DFT-PBEsol predicts that Ba<sub>2</sub>AlTaO<sub>6</sub> (barium aluminum tantalate) in P4/mmm, tetragonal (+2% biaxial strain in the (100) plane, other dimensions held) has a calculated band gap of 0.97 eV.

optB88-vdW predicts that HgZn<sub>3</sub>S<sub>3</sub>Se in P3m1, trigonal has a calculated band gap of 0.56 eV.

DFT-PBEsol gives PbZrO<sub>3</sub> (lead zirconate) in Amm2, orthorhombic (+1.6% biaxial strain in the (001) plane, other dimensions held) a calculated band gap of 2.59 eV.

HSEsol gives Cu<sub>2</sub>H<sub>2</sub>OS in Pm, monoclinic (-0.8% biaxial strain in the (001) plane) a calculated band gap of 1.33 eV.

DFT-PBE predicts that CaZrIr<sub>6</sub>Si<sub>4</sub> in P6/mmm, hexagonal has a calculated band gap of 0.00 eV.

DFT-r2SCAN gives Al<sub>8</sub>P<sub>2</sub>As<sub>3</sub>Sb<sub>3</sub> in P3m1, trigonal a calculated band gap of 0.57 eV.

DFT-PBEsol predicts that MgFeTe2 in P-4m2 (remark: not the ground state) has a calculated band gap of 0.00 eV.

HSE06@PBE predicts that HfSi<sub>5</sub>N<sub>8</sub> in Pm, monoclinic has a calculated band gap of 4.35 eV.

DFT-PBE predicts that SbTaN<sub>2</sub>O in Fmmm, orthorhombic has a calculated band gap of 0.37 eV.

DFT-PBE predicts that tetragonal tungsten trioxide in P4/ncc, tetragonal (+3% biaxial strain in the (100) plane) has a calculated band gap of 0.53 eV. When unstrained WO3 (monoclinic, P21/c) is measured, the band gap is 2.8 eV.

PBE+D3(BJ) gives LaOI (lanthanum oxyiodide) in P4/nmm, tetragonal a calculated band gap of 3.20 eV. In the lab, it shows an optical gap of 4.82 eV (powder, diffuse reflectance edge).

DFT-PBE predicts that SnWSe4 in P2/m (at 4 GPa) has a calculated band gap of 0.00 eV.